Calculated properties

At the GGA-PBE level, InAlAsSb (R3m, #160) shows a volume of 29.8 Å³/atom.
At the LDA+U level, SrFe2P4O14 (P-1) (spins ferromagnetic) shows a net magnetic moment of 0.48 μB/atom.
At the r²SCAN level, Mg5ZnS6 (C2/m) (-1% uniaxial strain along [100]) shows a lattice constant a of 18.81 Å, a lattice constant b of 3.663 Å, a lattice constant c of 6.344 Å, a density of 3.050 g/cm³, a mean distance to the nearest neighbour of 2.568 Å and a shortest distance from S to its first shell of neighbours of 2.544 Å.
According to HSEsol, TiSiC2 (Cm, #8) has a calculated smallest direct gap of 1.667 eV.
According to LDA, InAlSb2 (P3m1, #156) has a volume of 30.6 Å³/atom.
According to GGA-PBE, NbC (P63/mmc, #194) (pressure: 10 GPa) has a density of 6.895 g/cm³, a mean distance to the nearest neighbour of 2.103 Å and a shortest distance from Nb to another atom of 2.103 Å. As measured, NbC (B1 (NaCl), Fm-3m) at ambient pressure has a density of 7.79 g/cm³.
At the r²SCAN level, RuPt2Ni3Si3 (Amm2, #38) shows a density of states within about 0.2 eV of the Fermi level of 0.421 states/eV per atom.
At the LDA (VWN) level, Pt3Fe (P4/mmm, #123) (under biaxial strain of +2.4% in the (001) plane) shows a net magnetic moment of 0.00 μB/atom. In experiments on unstrained Pt3Fe (disordered fcc, Fm-3m), the saturation moment per atom is 1 μB (disordered by cold working, low temperature).
According to GFN1-xTB (tight binding), WMoS4 (Pmma, #51) (pressure: 2 GPa) has a volume of 16.8 Å³/atom.
According to r²SCAN, La4BiSb3 (Pm-3m, #221) (uniaxial strain ∥ [001]: -1.5%) has an energy relative to the unstrained cell of 3.373 meV/atom and a uniaxial stress, positive in tension of -2.081 GPa.
According to GGA-PBEsol, Ba2F3Cl (R3m, #160) has a formation energy of -3.54 eV/atom.
According to PET-OMat-S+D3(BJ) (machine-learned potential), wurtzite GaAs (P63mc, #186) (under biaxial strain of -1.2% in the (0001) plane) has an energy relative to the unstrained cell of 3.398 meV/atom and a mean in-plane stress, positive in tension of -1.992 GPa.
At the mBJ level, Hf2ZrTiS8 (P-42m) (remark: doubtful) shows a mean electron effective mass of 1.08 m_e.
According to GGA-PBE, NaScFe2O4 (P4/mmm, #123) has a formation energy of -1.82 eV/atom.
According to GGA-PBEsol, K2LiBiCl6 (P4/mmm, #123) (remark: without LO-TO splitting) has a highest zone-center phonon frequency of 257 cm-1.
According to optB88-vdW, W4S3Se2Te3 (Pm, #6) has a calculated band gap of 0.00 eV.
At the GW (G0W0@PBE) level, Cu2GaAlO4 (P-3m1) (+2% uniaxial strain along [0001]) shows a calculated band gap of 2.36 eV. When unstrained CuAl0.5Ga0.5O2 (alloy, R-3m) is measured, the band gap is 2.84 eV (optical absorption).
At the PET-OMAD-S+D3(BJ) (machine-learned potential) level, CdPTe3 (C2/m) (-2.25% uniaxial strain along [100]) shows a volume of 27.1 Å³/atom.
According to GGA-PBE, Ti3GeO8 (P2/m, #10) has a formation energy of -2.66 eV/atom.
At the rev-vdW-DF2 level, RuPt (P-6m2, #187) shows a density of states within about 0.2 eV of the Fermi level of 1.424 states/eV per atom and a mean Fermi velocity of 3.537 10⁵ m/s.
At the r²SCAN level, TiReGe (P-62m, #189) shows a volume of 15.0 Å³/atom.
According to GGA-PBE, GeSi3 (R3m, #160) has a lattice constant a of 3.919 Å, a lattice constant c of 19.20 Å, a density of 3.061 g/cm³ and a mean distance to the nearest neighbour of 2.384 Å.
According to GGA-PBEsol, TaTi2VSi4 (Pmm2, #25) has a formation energy of -0.46 eV/atom.
According to PET-OMat-S (machine-learned potential), La2O2Se (P-3m1) (-2% biaxial strain in the (0001) plane) has a lowest optical phonon at the zone centre (negative if imaginary) of 99.11 cm⁻¹.
According to GGA-PBE, Ga4PN3 (P-43m, #215) (pressure: 5 GPa) has a calculated band gap of 0.00 eV.
According to GGA-PBEsol, SiO2 (P1, #1) (under biaxial strain of +1% in the (001) plane, other dimensions fixed) has an energy relative to the unstrained cell of 1.148 meV/atom and a mean in-plane stress, positive in tension of 1.293 GPa.
At the SevenNet-0 (machine-learned potential) level, cubic SrVO3 (Pm-3m) (+0.5% biaxial strain in the (111) plane) shows an energy relative to the unstrained cell of 0.438 meV/atom and a mean in-plane stress, positive in tension of 1.173 GPa.
At the PET-OMat-S (machine-learned potential) level, TlSe-type InGaSe2 (under biaxial strain of -1.5% in the (110) plane) shows an energy relative to the unstrained cell of 2.193 meV/atom and a mean in-plane stress, positive in tension of -0.931 GPa.
According to MACE-MPA-0 (machine-learned potential), orthorhombic SrSnO3 (Pnma, #62) has a formation energy of -2.38 eV/atom.
According to vdW-DF-C09, TiTa2Al9 (Fmmm, #69) (under biaxial strain of +1.5% in the (001) plane) has a density of states within about 0.4 eV of the Fermi level of 0.269 states/eV per atom.
At the r²SCAN level, O3-NaCoO2 (R-3m, #166) shows a calculated band gap of 1.72 eV.
According to GFN1-xTB (tight binding), In3Ga2AlP6 (Cm, #8) (uniaxial strain ∥ [100]: +1%) has an energy relative to the unstrained cell of 0.779 meV/atom and a uniaxial stress, positive in tension of 1.038 GPa.